Computed values

Task: estimate the DFT (LDA) result for rhombohedral Ta₂NbV₃ [R3̄m, No. 166].
Answer: density of states within about 0.4 eV of the Fermi energy 1.148 states/eV per atom

Task: estimate the TPSS result for hexagonal CsAcSe₂ [P6₃/mmc, No. 194] (+0.8% biaxial strain in the (11-20) plane).
Answer: elastic strain energy 0.793 meV atom⁻¹ and half-trace of the in-plane stress tensor (compression negative) 0.426 GPa

Task: estimate the DFT (r2SCAN) result for monoclinic Ba₂LaNbO₆ [C2/m, No. 12] (+2% uniaxial strain along [010], other dimensions held) (remark: without LO-TO splitting).
Answer: highest Γ-point phonon frequency 747 cm-1

Q: What does DFT (r2SCAN) give for orthorhombic W₂IrPt [Cmmm, No. 65]?
A: The volume is 15.1 A^3/atom.

Task: estimate the DFT-PBEsol result for tetragonal Mg₄SiGeO₈ [I4̄, No. 82].
Answer: static k value 10.5

Q: What does SCAN give for cubic HfAuCuZn [F4̄3m, No. 216]?
A: The density of states within about 0.2 eV of the Fermi energy is 0.322 states/eV per atom and the Fermi velocity averaged over the Fermi surface is 6.150 10⁵ m/s.

Task: estimate the hybrid DFT (HSE06) result for orthorhombic Sc₂HfO [Cmmm, No. 65].
Answer: ΔEf -1.48 eV/atom

Q: What does PET-MAD-S 1.6 (machine-learned potential) give for tetragonal Ca₃PN₃ [P4/mmm, No. 123]?
A: The C44 is 67.68 GPa, the polycrystalline Poisson's ratio ν (Hill average) is 0.201, the polycrystalline P-wave velocity is 7.524 km/s, the transverse elastic wave velocity in the polycrystal is 4.604 km/s and the elastic Debye temperature θD is 614.1 K.

Task: estimate the DFT (r2SCAN) result for orthorhombic Si₅C₃ [Amm2, No. 38] (remark: doubtful: it relaxed to a cell whose proportions differ from the given one's by over 8%).
Answer: volume 12.5 A^3/atom

Q: What does DFT (r2SCAN) give for tetragonal Rb₂PdH₂ [I4/mmm, No. 139]?
A: The volume is 23.7 A^3/atom.

Q: What does EAM (force field) give for tetragonal TaFePtPd [I4̄m2, No. 119] (remark: doubtful: it relaxed to a cell whose proportions differ from the given one's by over 8%)?
A: The lowest ω_opt(Γ) (< 0 if imaginary) is 125.9 cm-1.

Task: estimate the hybrid DFT (HSE06) result for α-PbO2-type GeO2 [Pbcn].
Answer: calculated minimum direct band gap 4.064 eV
As measured, GeO2 (rutile, P42/mnm) has a band gap of 4.68 eV (10 K, optical absorption).